SnGeSi4 [Cm], uniaxial [100] strain of +0.8% by MACE-MPA-0 (machine-learned potential) → elastic strain energy 0.498 meV per atom, σ_uniaxial (tensile > 0) 0.788 GPa
α-lithium aluminate by PET-OMat-S (machine-learned potential) → lowest Γ-point phonon frequency excluding acoustic modes (imaginary reported as negative) 225.7 cm⁻¹
beta-Si3N4 [P63/m], +1.5% uniaxial strain along [0001] by PBE+D3 → electron effective mass m* 0.50 mₑ [observed: Si3N4 (amorphous): electron mass = 0.5 m_e (film, approximate value)]
ordered LuTa0.5Nb0.5O4 [Immm] by r2SCAN → ΔHf -3.39 eV atom⁻¹
h-BN [P63/mmc], +2.4% biaxial strain in the (0001) plane by rev-vdW-DF2 → atomic volume 9.4 Å3/atom [observed: unstrained BN (P63/mmc): volume = 9.04 Å³/atom (diffraction)]
hexagonal InGaO3 [P63/mmc] by MACE-MPA-0 (machine-learned potential) (remark: without LO-TO splitting) → highest phonon wavenumber at q = 0 (without LO–TO splitting) 615 cm⁻¹
GeSc2Se2Te2 [I-4m2], uniaxially strained by +3% along [100], zero transverse strain by PBEsol → mean nearest-neighbor separation 2.769 Å, min. Ge–1NN distance 2.804 Å, distance from germanium to the furthest atom in its first coordination sphere 2.920 Å
β-tantalum [P42/mnm], (001) in-plane biaxial strain of +0.5% by PBE → computed Eg 0.00 eV [observed: unstrained Ta (Im-3m): band gap = 0 eV (a metal, no gap)]
Ge2Ti2Te5 [P-3m1], +1.5% biaxial strain in the (11-20) plane, other dimensions held by rev-vdW-DF2 → density of states within about 0.2 eV of the Fermi energy 0.731 states/eV per atom, elastic strain energy 3.107 meV per atom, average in-plane normal stress (+ tensile, − compressive) 1.231 GPa
SiCO4 [Cmmm] by rev-vdW-DF2 → computed Eg 2.10 eV
CuInF4 [R-3m] by SevenNet-l3i5 (machine-learned potential) → lowest Γ-point phonon frequency excluding acoustic modes (imaginary reported as negative) -83.61 cm⁻¹
Ag5InSnSb [Pmm2], (001) in-plane biaxial strain of -1.5% by PBEsol → atomic volume 19.3 Å3/atom
ordered Sn0.25Si0.25Ge0.5 [Pm], (100) in-plane biaxial strain of -0.75% by GFN1-xTB (tight binding) → atomic volume 25.2 Å3/atom
Al2Mo [Fmmm] by PBEsol → lowest Γ-point phonon frequency excluding acoustic modes (imaginary reported as negative) 61.10 cm⁻¹
ordered Sc0.5Al0.5N [P4/mmm] by HSE06 → computed smallest direct gap 1.819 eV
SnCdO2 [P4mm], on the lattice of SnZnO2 by PBE+D3(BJ) → mean nearest-neighbor separation 2.199 Å, average distance from the Cd site to its 4 nearest neighbors 2.244 Å
Cu2WS2Se2, sheet, +1.6% in-plane biaxial strain by PW91 → harmonic mean of the directional hole effective masses 0.533 mₑ
Be2Zn3S4Se [R3m], uniaxial [11-20] strain of +1.6% by PBEsol → atomic volume 17.9 Å3/atom
Li3LaBi2 [P-3m1], +1% biaxial strain in the (0001) plane by RPBE → lowest Γ-point phonon frequency excluding acoustic modes (imaginary reported as negative) 57.47 cm⁻¹
Bi2S3 [R-3m], -1.5% biaxial strain in the (0001) plane by r²SCAN+D3(BJ) → elastic strain energy 4.131 meV per atom, average in-plane normal stress (+ tensile, − compressive) -1.660 GPa
macedonite (lead titanate) by HSE06 → computed Eg 2.73 eV
InBSb2 [R3m], external pressure of 3 GPa by PBE → density of states within about 0.2 eV of the Fermi energy 0.195 states/eV per atom, mean Fermi speed 4.405 10⁵ m/s
Al2CoCu [P4/mmm], +0.8% uniaxial strain along [110] by PBE → density of states within about 0.2 eV of the Fermi energy 0.499 states/eV per atom, mean Fermi speed 4.311 10⁵ m/s
ordered Sn0.5Si0.5O2 [P21/c] by PBE → ΔHf -2.03 eV atom⁻¹